| Formula | Space group | Case | Method | Remark | Volume [Å^3/atom] | expt. |
|---|---|---|---|---|---|---|
| Cr2Ni3Pt3 intermetallic | Fmmm | - | MACE-MPA-0 (machine-learned potential) | - | 13 | - |
| VCu intermetallic | P4/mmm | - | MS2 | doubtful: it relaxed to a cell whose proportions differ from the given one's by over 8% | 12 | - |
| TiSn2S3Se3 | R3 | - | rVV10 | - | 24 | - |
| lithium strontium arsenide Li4SrAs2 | R-3m | - | DFT (PBEsol) | - | 19 | - |
| B5N2P2As | I-4m2 | at 7.5 gigapascals | GFN1-xTB (tight binding) | - | 9 | - |
| c-boron monoarsenide | - | - | DFT (PBEsol) | - | 14 | volume = 13.63 Å³/atom (diffraction) |
| antiperovskite Fe3PdN | - | - | rVV10 | - | 12 | - |
| Ta3WCo2 intermetallic | Fmm2 | -1.5% equibiaxial strain in (001) | HSE06 hybrid DFT | - | 15 | - |
| Cs5HBr2F2 | C2/m | - | SevenNet-l3i5 (machine-learned potential) | - | 39 | - |
| palladium nickel germanide PdNiGe | P4/nmm | -1% uniaxial strain parallel to [001] | DFT (PBEsol) | - | 13 | - |
| silver gallium aluminum selenide AgGa4AlSe8 | P-42m | - | SevenNet-l3i5+D3(BJ) (machine-learned potential) | - | 24 | - |
| Bi2Ti4O11 | C2/m | +1% uniaxial strain along [010] | PET-OMAD-S (machine-learned potential) | - | 12 | unstrained Bi2Ti4O11 (C2/m): volume = 12.24 Å³/atom (diffraction) |
| Hf2TaSn | Ama2 | - | mBEEF | - | 20 | - |
| Al2TeSe4 | I4/m | - | DFT-LDA | - | 25 | - |
| Cd2SSe | I41/amd | -0.75% equibiaxial strain in (001) | HSE06 hybrid DFT | - | 21 | - |
| gold gallium oxide AuGaO2 | R-3m | at 20 gigapascals | HSE06 hybrid DFT | - | 11 | - |
| Mg2CoSn intermetallic | P63/mmc | - | MACE-MPA-0 (machine-learned potential) | - | 18 | - |
| C16 Zr2Ni | I4/mcm | - | EAM (force field) | - | 18 | volume = 18.47 Å³/atom (diffraction) |
| tetraindium tritelluride | R-3m | - | DFT (PBEsol) | - | 30 | In4Te3 (Pnnm): volume = 31.62 Å³/atom (diffraction) |
| NbTaMo4 | Cmmm | - | r2SCAN meta-GGA | - | 16 | - |
| antifluorite dilithium telluride | - | -0.5% equibiaxial strain in (001) | rev-vdW-DF2 | - | 23 | unstrained Li2Te (Fm-3m): volume = 22.93 Å³/atom (diffraction) |
| Sc4HfTiIn6 | I4/mmm | - | PET-OMat-S (machine-learned potential) | - | 22 | - |
| hafnium titanium phosphide HfTiP | P-62m | - | PET-MAD-S 1.6 (machine-learned potential) | - | 16 | - |
| scandium sesquiselenide | Pnma | +3% equibiaxial strain in (001) | PBE0+SOC | - | 22 | - |
| Ti2PtRhCu2Al2 | P-4m2 | - | r2SCAN meta-GGA | - | 14 | - |
| BaCuSn2 intermetallic | R-3m | - | r2SCAN+SOC | - | 28 | - |
| magnesium zinc cadmium oxide MgZnCdO3 | P1 | - | DFT (PBEsol) | - | 13 | - |
| Pd2AuZn3 | P4/mmm | - | optB86b-vdW | - | 15 | - |
| indium gallium nitride InGaN2 | P3m1 | at 3 gigapascals | GFN1-xTB (tight binding) | - | 15 | - |
| indium gallium telluride In3GaTe4 | Cmcm | - | r2SCAN meta-GGA | - | 33 | - |
| Cd3Zn2Te5 | R3m | +1.5% uniaxial strain along [11-20] | DFT (PBEsol) | - | 32 | - |
| Y2GeSe | R-3m | - | r2SCAN meta-GGA | - | 25 | - |